First-principles data

formula & space group & system & functional & result & measured \\
\hline
Nb$_{3}$CP$_{2}$ & R32 & Se$_\text{P}$ defect, 1 in 8 & DFT-PBEsol & a-axis length 5.618 Å; lattice parameter c 9.464 Å; doped-site bond distance d$_{avg}$, averaged over the 6 nearest neighbours 2.527 Å; ΔV$_{atom}$/V$_{atom}$ 0.875 % & - \\
Cd$_{4}$S$_{3}$Se & R$\bar{3}$m & As$_\text{S}$ defect (site 2 of 2), 1 in 12 & DFT-PBEsol & a-axis length 3.856 Å; lattice parameter c 38.09 Å; doped-site bond distance d$_{avg}$, averaged over the 6 nearest neighbours 2.741 Å; ΔV$_{atom}$/V$_{atom}$ 0.694 % & - \\
PdAu & R$\bar{3}$m & - & DFT-PBE & a-axis length 2.873 Å; lattice parameter c 13.92 Å & - \\
Ti$_{2}$WMoSi$_{4}$ & Pmm2 & - & DFT-r2SCAN & a-axis length 3.116 Å; unit-cell parameter b 7.851 Å; lattice parameter c 4.785 Å & - \\
NiZnGa$_{2}$ & P$\bar{3}$m1 & - & DFT-PBEsol & a-axis length 3.860 Å; lattice parameter c 4.799 Å; density ρ 7.065 g/cc; mean nearest-neighbour distance 2.406 Å; minimum atomic pair distance r$_{min}$ 2.400 Å & - \\
GeSb2Te4 & R-3m & - & DFT-r2SCAN & a-axis length 4.295 Å; lattice parameter c 39.22 Å & a = 4.25, c = 41 Å (selected-area electron diffraction) \\
WTiMo2Te8 & P3m1 & - & rev-vdW-DF2 & a-axis length 3.572 Å; lattice parameter c 27.95 Å & - \\
TiPt$_{2}$PdSi$_{4}$ & Pm & - & DFT-r2SCAN & a-axis length 5.554 Å; unit-cell parameter b 3.522 Å; lattice parameter c 6.222 Å; β angle of the conventional unit cell 90.35 ° & - \\
MgScGaC2 & P-4m2 & - & DFT-PBEsol & a-axis length 3.774 Å; lattice parameter c 5.042 Å; density ρ 3.768 g/cc; mean nearest-neighbour distance 2.246 Å; mean bond length at the Ga site for 6-fold coordination 2.381 Å & - \\
NbPt$_{2}$Si$_{3}$ & Pmc2$_{1}$ & - & DFT-r2SCAN & a-axis length 3.555 Å; unit-cell parameter b 9.363 Å; lattice parameter c 5.520 Å & - \\
K$_{3}$NbO$_{8}$ & I$\bar{4}$2m & - & DFT-r2SCAN & a-axis length 6.815 Å; lattice parameter c 7.745 Å & a = 6.803 Å (powder X-ray diffraction) \\
W2GeSi3 & Fdd2 & Sn substituting for Si (next to 3 Ge, 2 Si and 5 W), 1 in 12 & DFT (LDA) & a-axis length 6.488 Å; unit-cell parameter b 6.491 Å; lattice parameter c 15.92 Å; doped-site bond distance d$_{avg}$, averaged over the 10 nearest neighbours 2.719 Å; ΔV$_{atom}$/V$_{atom}$ 2.692 % & - \\
Fe$_{2}$SeTe & P4/nmm & - & PBE+D3(BJ) & a-axis length 3.559 Å; lattice parameter c 11.93 Å; density ρ 6.991 g/cc; mean nearest-neighbour distance 2.435 Å; average spacing between adjacent layers 5.967 Å & - \\
GaAl$_{2}$P$_{2}$As & P3m1 & - & DFT-PBEsol & a-axis length 3.911 Å; lattice parameter c 9.578 Å; density ρ 3.410 g/cc; mean nearest-neighbour distance 2.380 Å; minimum atomic pair distance r$_{min}$ 2.367 Å & - \\
Bi$_{4}$Sb$_{2}$Te$_{9}$ & P$\bar{1}$ & Ge$_\text{Sb}$ defect, 1 in 4 & r2SCAN+rVV10 & a-axis length 4.308 Å; unit-cell parameter b 10.72 Å; lattice parameter c 11.49 Å; doped-site bond distance d$_{avg}$, averaged over the 6 nearest neighbours 3.040 Å; ΔV$_{atom}$/V$_{atom}$ -1.710 % & - \\
SnSi$_{5}$Ge$_{6}$ & P31m & P$_\text{Ge}$ defect (site 3 of 3), 1 in 18 & DFT-PBE & a-axis length 6.963 Å; lattice parameter c 6.558 Å; doped-site bond distance d$_{avg}$, averaged over the 4 nearest neighbours 2.458 Å; ΔV$_{atom}$/V$_{atom}$ -0.365 % & - \\